Calculated properties

According to SevenNet-l3i5 (machine-learned potential), WNbCrN3 in R32 has a Hill shear modulus of 86.89 GPa, a polycrystalline Young's modulus (Hill) of 234.8 GPa, a C11 of 403.3 GPa, a C12 of 222.5 GPa, a C13 of 142.6 GPa and a C33 of 545.7 GPa. According to PBE+D3(BJ), AlAsBN in P-6m2 has a wavenumber of the lowest-lying optical phonon at the Brillouin zone centre (negative if imaginary) of -69.06 cm⁻¹. At the GGA-PBEsol level, AlGaO3 in R-3c (remark: without LO-TO splitting) shows a highest-frequency Γ mode without LO–TO splitting of 711 cm⁻¹. According to r²SCAN, TiCrO4 in Pmn21 (+0.75% shear strain between [010] and [001]) has a calculated energy band gap of 0.00 eV. According to PBE0@PBE, tetragonal Cl6K2Sn (uniaxial strain ε = +1.5% along [001]) has a calculated min. direct gap of 4.886 eV. At the GGA-PBE level, ordered Co2Hf0.5Zr0.5Si2 in C2/m shows a mean atomic volume of 13.4 Å³ per atom. At the rev-vdW-DF2 level, AsCaO6V in Cm shows a calculated min. direct gap of 2.218 eV. According to PET-OMat-S (machine-learned potential), Cr2HfMo4Nb in P4/mmm (uniaxial strain ε = +2% along [001]) has a mean atomic volume of 15.7 Å³ per atom. According to GGA-PBEsol, Ca2GeN4Ti in I-4 ((001)-plane biaxial strain: -1%) has a mean atomic volume of 13.7 Å³ per atom. According to PBE0@PBE, Al4GeMgN6 in Cm (same cell size and shape as MgAl4ZrN6) has a calculated min. direct gap of 4.604 eV. At the PBE+D3 level, AgInSTe in I2_12_12_1 (uniaxial strain ε = -2.25% along [010]) shows a mean atomic volume of 28.6 Å³ per atom. According to GGA-PBE, HfMoN4W2 in P-3m1 ((10-10)-plane biaxial strain: +3%) has a calculated energy band gap of 0.00 eV. According to rigid-ion Morse (force field), Mg4O7Zn3 in R-3m (R-3m-type order, 43% pairs of dissimilar atoms) has a mean atomic volume of 9.3 Å³ per atom. At the r²SCAN level, As2Cd2Sr in P-3m1 shows a calculated min. direct gap of 0.655 eV. According to vdW-DF-cx, GeBi4Te7 in P-3m1 (+2% biaxial strain in the (0001) plane) has a mean atomic volume of 33.9 Å³ per atom. According to GGA-PBE, Ga3AlP4 in R3m (at 1.5 GPa) has a mean atomic volume of 20.5 Å³ per atom. According to HSE06@PBE, In3GaAl2N6 in P3m1 has a calculated min. direct gap of 1.226 eV. At the r²SCAN level, ordered AlP0.75As0.25 in Amm2 shows an electron effective mass m* of 0.31 m_e. At the GGA-PBE level, Nb3Fe8Ga in P3m1 shows a unit cell dimension a of 4.785 Å and a cell parameter along the c axis of 7.805 Å. At the PET-MAD-S 1.6 (machine-learned potential) level, AuAg9In2 in Cmmm shows a mean atomic volume of 18.1 Å³ per atom. At the AM05 level, PbTe2Zn in I4/mcm (at 2 GPa) shows a mean atomic volume of 26.8 Å³ per atom. According to r2SCAN+rVV10, HfMn2O9Sr3 in P4mm ((001)-plane biaxial strain: -2.25%) has a magnetic moment per atom of 0.00 Bohr magnetons per atom. According to r²SCAN, beta-Ge3N4 in P63/m (+3% biaxial strain in the (0001) plane) has a strain energy of 29.40 meV atom⁻¹ and a half-trace of the in-plane stress tensor (compression negative) of 12.23 GPa. At the r²SCAN level, Ta4WC5 in R-3m shows a mean atomic volume of 11.0 Å³ per atom. At the GGA-PBE level, AlHf in P-6m2 (uniaxial strain ε = -1% along [1-100]) shows a D(E) averaged from about 0.2 eV below to about 0.2 eV above EF of 1.104 states/eV per atom, an average electron speed at the Fermi level of 3.727 10⁵ m/s, a strain energy of 0.353 meV atom⁻¹ and a longitudinal stress in uniaxial tension (+) or compression (−) of -0.506 GPa. At the MACE-MPA-0 (machine-learned potential) level, O10Si2Zr3 in C2/m shows a compression modulus of 77 GPa. According to HSE, Cd2Cl3P3Zr2 in C2/m has a calculated min. direct gap of 1.502 eV. At the GGA-PBE level, rock-salt PbSe shows a Poisson's ratio νH in the Hill approximation of 0.256, a longitudinal sound speed in the polycrystalline material of 3.246 km s⁻¹, a polycrystalline transverse sound velocity of 1.858 km s⁻¹ and an elastic Debye temperature θD of 197.8 K. Experiment gives it a Poisson's ratio of 0.291 (isotropic average of measured elastic constants), a longitudinal speed of sound of 3220 m/s (NaCl type), a transverse speed of sound of 1750 m/s (300 K, ultrasonic pulse-echo) and a Debye temperature of 138 K (cubic, single crystal). At the PBE+U level, Ba2Ca2GdGe9 in R3m shows a unit cell dimension a of 5.708 Å and a cell parameter along the c axis of 36.22 Å. At the rigid-ion Morse (force field) level, Ba2O9SrTi3 in Cmmm ((001)-plane biaxial strain: -1%) shows a strain energy of 1.805 meV atom⁻¹ and a half-trace of the in-plane stress tensor (compression negative) of -2.341 GPa. According to MACE-MPA-0 (machine-learned potential), AlBiInP in R3m has a ΔEf of -0.11 eV/atom. At the GGA-PBEsol level, CeCu4La in F-43m shows a ρ_calc of 8.698 g/cm3, an avg. NN distance rNN of 2.766 Å, a unit cell dimension a of 7.412 Å and a mean Cu-site bond distance (CN = 6) of 2.620 Å.